DFT results

When SrZn5 (Pnma) is measured, the volume is 19.59 Å³/atom (diffraction). DFT-PBEsol gives SrZn5 (space group P6/mmm, #191) a mean atomic volume of 17.8 A^3/atom. DFT-HSE06 gives ordered In0.25Ga0.75As (space group Pmm2, #25) a mean atomic volume of 24.2 A^3/atom. DFT-PBEsol gives Ni3Pd3In2Sn4 (space group Imm2) a mean atomic volume of 18.5 A^3/atom. In experiments on unstrained SiO2 (P41212), the volume is 14.11 Å³/atom (10 K, diffraction). DFT-HSE06 predicts that alpha-cristobalite SiO2 (space group P41212) (+2% biaxial strain in the (100) plane) has a mean atomic volume of 15.9 A^3/atom.